First-principles data

According to HSE06@PBE, monoclinic Al3In3P2As4 (Cm, #8) ((010) in-plane biaxial strain of +1.6%) has a computed electronic band gap of 1.3 eV.
At the GGA-PBEsol level, rhombohedral In4NPSb2 (R3m, #160) shows a density of 5.760 g cm⁻³, an average nearest-neighbor distance ⟨d_NN⟩ of 2.506 Å, a lattice parameter a of 4.195 Å, a cell length c of 42.42 Å and a mean first-shell distance ⟨R⟩ for the In site of 2.581 Å.
According to PET-MAD-S 1.6+D3(BJ) (machine-learned potential), trigonal Ga2YN3 (P-3m1, #164) has a formation enthalpy of -0.8 eV atom⁻¹.
At the PBE+D3(BJ) level, rhombohedral BiAlO3 (R-3, #148) shows an average volume per atom of 14 Å^3/atom.
At the PBE0@PBE level, Li4HfCO6 (C2) (at 16 GPa) shows a computed lowest direct band-gap energy E_dir of 7.212 eV.
At the DFT-LDA level, tetragonal NbZrN2 (I41/amd, #141) shows an average volume per atom of 11 Å^3/atom.
According to PET-OMat-S (machine-learned potential), rhombohedral AlFe2BiO6 (R3, #146) ((0001) in-plane biaxial strain of -0.8%) has an average volume per atom of 11 Å^3/atom.
According to rev-vdW-DF2, monoclinic ordered Hf0.75Zr0.25S1.25Se0.75 (Cm, #8) (remark: doubtful: it includes the strain energy of another functional's geometry) has a formation enthalpy of -1.6 eV atom⁻¹.
According to DFT-LDA, tetragonal NbTiSr2O6 (P4/mmm, #123) has a wavenumber of the lowest-lying optical phonon at the Brillouin zone centre (negative if imaginary) of -69.46 cm-1.
At the GGA-PBEsol level, orthorhombic Al2GaN3 (C222, #21) shows a computed lowest direct band-gap energy E_dir of 3.199 eV. Experiment gives Al2GaN3 (alloy, P63mc) a band gap of 4.87 eV (film, optical transmittance and reflectance).
At the GGA-PBE level, orthorhombic AgNi (Cmmm, #65) (remark: doubtful) shows an electronic DOS in a window of about ±0.2 eV centered on the Fermi energy of 1.103 states/eV per atom and a spin polarization near the Fermi level of -61.70 %.
At the rSCAN level, PtCoNi2Ge2Si2 (Pm) shows an electronic DOS in a window of about ±0.2 eV centered on the Fermi energy of 0.275 states/eV per atom.
According to rigid-ion Morse (force field), monoclinic Sn2Mg2SiO8 (C2/m, #12) has an average volume per atom of 12 Å^3/atom.
At the rev-vdW-DF2 level, cubic PbBr4 (P-43m, #215) shows an average volume per atom of 36 Å^3/atom.
According to GGA-PBEsol, monoclinic HfO2 (P21/c, #14) (3 GPa) (remark: without LO-TO splitting) has a highest Γ-point phonon frequency of 776 cm-1. Experiment gives HfO2 (P21/c) at ambient pressure a highest zone-centre phonon of 773 cm⁻¹ (Raman scattering).
At the EAM (force field) level, NiCu4 (R-3m) shows an isotropic shear modulus μ (Hill approximation) of 57.49 GPa, a Hill-averaged Young's modulus of 151.0 GPa, an elastic stiffness coefficient c11 of 236.3 GPa, an elastic stiffness coefficient c12 of 96.50 GPa, an elastic stiffness coefficient c13 of 75.92 GPa and an elastic stiffness coefficient c33 of 245.4 GPa.
At the PET-OMAD-S+D3(BJ) (machine-learned potential) level, tetragonal AlGa2N3 (I-4m2, #119) shows a bulk modulus B of 193 GPa.
At the GGA-PBEsol level, tetragonal ordered CuIn0.5Al0.5Se2 (I-4, #82) (+3% uniaxial deformation along [100]) (remark: doubtful: the gap is so narrow that the bands may be inverted) shows a harmonic average of the effective mass of holes over crystal directions of 0.098 m₀.
According to r²SCAN, ZnHg3Se4 (P-43m) has an average volume per atom of 28 Å^3/atom.
At the SevenNet-l3i5 (machine-learned potential) level, rhombohedral GaIn2BiO6 (R3, #146) shows a wavenumber of the lowest-lying optical phonon at the Brillouin zone centre (negative if imaginary) of 97.17 cm-1.
At the r²SCAN level, BaSrTi2O6 (Cm) (-1.5% biaxial strain in the (001) plane) shows a computed electronic band gap of 2.3 eV. As measured, Ba0.5Sr0.5TiO3 (alloy, Pm-3m) has an optical gap of 3.05 eV (film, spin-coated at 5500 rpm on Si, annealed at 850 C, Tauc plot from reflectance).
According to GGA-PBE, L12 NiFe3 has an electronic DOS in a window of about ±0.2 eV centered on the Fermi energy of 1.338 states/eV per atom, a Fermi-surface average of v_F of 2.717 10⁵ m/s, a spin polarization near the Fermi level of 3.06 % and a largest single-site spin moment (m_max) of 2.032 μB.
According to vdW-DF-C09, trigonal GaSbCl (P-3m1, #164) has an average volume per atom of 25 Å^3/atom.
At the MACE-MPA-0 (machine-learned potential) level, ScNbO4 (Cmmm) shows a wavenumber of the lowest-lying optical phonon at the Brillouin zone centre (negative if imaginary) of -143.7 cm-1.
At the HSE level, trigonal Sn3TiS7Se (P3m1, #156) (-1.5% uniaxial deformation along [11-20]) shows a computed electronic band gap of 0.8 eV.
At the LAK level, bcc Ta shows an electronic DOS in a window of about ±0.2 eV centered on the Fermi energy of 1.251 states/eV per atom and a Fermi-surface average of v_F of 5.823 10⁵ m/s.
According to MACE-MPA-0 (machine-learned potential), tetragonal CoMn4P (P4/mcc, #124) (remark: without LO-TO splitting) has a highest Γ-point phonon frequency of 381 cm-1.
At the MEAM (force field) level, Mn3Co4 (R-3m) (-2% biaxial strain in the (0001) plane) shows an E(ε) − E(0) of 9.201 meV atom⁻¹ and a mean biaxial stress (tension positive) of -6.717 GPa.
At the PBE0@PBE level, tetragonal Al2LuLaO6 (I-42m, #121) shows a computed electronic band gap of 6.4 eV.
At the optB86b-vdW level, hexagonal Ca3BPO3 (P63/mmc, #194) (remark: doubtful) shows a harmonic average of the effective mass of holes over crystal directions of 1.374 m₀.
At the GGA-PBE level, NbAsO5 (P4/nmm) shows a computed electronic band gap of 3.2 eV.
According to SevenNet-l3i5 (machine-learned potential), CsCl-type RuTi (+1.6% biaxial strain in (110), no Poisson relaxation) has a wavenumber of the lowest-lying optical phonon at the Brillouin zone centre (negative if imaginary) of 115.9 cm-1.